{"formula": "tetragonal ZnCuS2", "sg": "P-4m2", "xc": "GGA-PBE", "E_form [eV/atom]": -0.5}
{"formula": "orthorhombic MoTa2CN2", "sg": "Amm2", "xc": "GGA-PBEsol", "frequency of the lowest Γ-point optical mode (negative values denote imaginary frequencies) [cm^-1]": 181.1}
{"formula": "hexagonal GaTlSSe", "sg": "P-6m2", "case": "point defect Pb_Ga, 1 out of 8", "xc": "rVV10", "lattice parameter along the a axis [Å]": 3.989, "c-axis lattice parameter [Å]": 16.26, "average bond length at the dopant site (4 nearest neighbors) [Å]": 3.017, "lattice volume change on a per-atom basis [%]": 2.461}
{"formula": "Sn3GeO8", "sg": "P2", "case": "Ti substituting for Sn (site 2 of 3), 1 in 6", "xc": "GGA-PBEsol", "ΔE_sub [eV]": -4.2}
{"formula": "CdI2-type magnesium bromide", "case": "point defect Va_Mg⁰, (0001)-oriented, in-plane biaxial strain of -0.5%, supercell size 27 atoms", "xc": "PBE+D3(BJ)", "average displacement of first-nearest-neighbor atoms away from the defect site [Å]": 0.044, "largest displacement magnitude among host-lattice atoms [Å]": 0.046}
{"formula": "(010) orthorhombic Ti2CSi surface", "sg": "Pmc2_1", "case": "9.4 Å slab", "xc": "GGA-PBEsol", "mean density of states in a window of roughly ±0.2 eV centred on E_F [states/eV per atom]": 0.620}
{"formula": "In2AlP2Sb", "sg": "Imm2", "case": "(100) surface, 6.3 Å film", "xc": "GGA-PBEsol", "average nearest-neighbor distance [Å]": 2.507, "film thickness measured between the outermost atomic centers [Å]": 5.078, "smallest interatomic separation [Å]": 2.356}
{"formula": "(010) monoclinic SnCuAg2 surface", "sg": "P2_1/m", "case": "9.1 Å slab", "xc": "PET-OMAD-S (machine-learned potential)", "surface formation energy [J m-2]": 0.9}
{"formula": "rhombohedral lead metastannate", "sg": "R3c", "case": "point defect Sn_Pb⁰, calculated in a cell of 30 atoms", "xc": "HSE06@PBE", "computed max. energy gap near E_F [eV]": 1.936, "computed HOMO-LUMO gap [eV]": 1.936, "lab value": "undoped PbSnO3 (Fd-3m): band gap 2.8 eV (powder, UV-vis diffuse reflectance)"}
{"formula": "tetragonal InKTe2", "sg": "I4/mcm", "case": "point defect Zn_In, 1 out of 8", "xc": "MACE-MPA-0 (machine-learned potential)", "ΔE_sub [eV]": 0.7}
{"formula": "B2TaNbO8", "sg": "I-4m2", "xc": "GGA-PBE", "bulk modulus [GPa]": 262}
{"formula": "rhombohedral chromium silicon telluride", "sg": "R-3", "case": "point defect Sb_Cr, 1 out of 6", "xc": "PBE0", "computed max. energy gap near E_F [eV]": 1.528, "computed HOMO-LUMO gap [eV]": 1.528, "net magnetic moment of the simulation cell (spin only) [μB]": 15, "maximum site-projected spin moment [μB]": 3.446, "lab value": "undoped CrSiTe3 (layered rhombohedral R-3): band gap 0.4 eV (single crystal, 300 K, UV-visible absorption)"}